Calculated properties

Formula & Symmetry & System & Theory & Volume [Å³ per atom] & measured \\
\hline
tetragonal LiLaV$_{2}$O$_{7}$ & I$\bar{4}$m2 & +1% axial strain in the [110] direction & PET-OMat-S (machine-learned potential) & 12.3 & - \\
orthorhombic KAlZr$_{2}$O$_{6}$ & Amm2 & - & DFT (PBEsol) & 18.0 & - \\
boron subarsenide (B$_{6}$As) & - & - & PET-MAD-S 1.6+D3(BJ) (machine-learned potential) & 9.1 & - \\
Au3Cu & Pm-3m & +2% uniaxial strain along [001] & r2SCAN+D4 & 16.0 & unstrained Au3Cu (Pm-3m): volume 15.76 Å³/atom (diffraction) \\
rhombohedral Ti$_{5}$W$_{3}$C$_{4}$ & R3m & (0001)-plane biaxial strain: +1% & PET-MAD-S 1.6 (machine-learned potential) & 12.9 & - \\
tetragonal Hf$_{5}$CrN$_{6}$ & P4/mmm & - & DFT (PBEsol) & 11.0 & - \\
PbCdSeTe & R3m & +0.8% uniaxial strain along [0001] & revTPSS & 28.3 & - \\
orthorhombic nickel monosilicide & Pmmn & pressurized to 12 GPa & r2SCAN meta-GGA & 10.7 & NiSi (Pnma) at ambient pressure: volume 12.10 Å³/atom (diffraction) \\